Computed values

Within HSE03, a nanosheet of WSSe in No. 156 (2-layer-thick film) is found to have a theoretical bandgap energy of 1.6 eV. In the lab, WSSe (P3m1) shows an optical gap of 1.9 eV (film, 1 layer, 0 K, photoluminescence). Within DFT-PBEsol, Li₃Sb in No. 71 is found to have a theoretical bandgap energy of 0.7 eV. In the lab, Li3Sb (hexagonal, P63/mmc) shows a band gap of 1.0 eV (n-type). Within DFT (LDA), the (0001) facet of β-Si₃N₄ (t_film = 4.4 Å) is found to have a theoretical bandgap energy of 1.2 eV. When bulk Si3N4 (amorphous) is measured, the band gap is 5.0 eV (298 K). Within HSEsol, scheelite-type YVO4 in I41/a is found to have a theoretical bandgap energy of 4.2 eV. Experimentally, YVO4 (I41/amd) has an optical gap of 3.7 eV (powder, 295 K, inflection point of the photoluminescence excitation edge). The (100) facet of RuAsN in No. 31 (t_film = 7.1 Å) was studied in DFT-PBEsol, where its theoretical bandgap energy equals 0.0 eV. Within DFT-HSE06, a nanosheet of MoSeS is found to have a theoretical bandgap energy of 2.3 eV. The (001) facet of OsSbS in No. 14 (t_film = 8.7 Å) was studied in DFT-HSE06, where its theoretical bandgap energy equals 0.0 eV. Experiment gives bulk OsSbS (P21/c) a band gap of 1.2 eV (powder, 300 K, handbook value). A nanosheet of ordered InSe₀.₅S₀.₅ in No. 160 (3-layer-thick film) was studied in PBE+D3(BJ), where its theoretical bandgap energy equals 0.9 eV.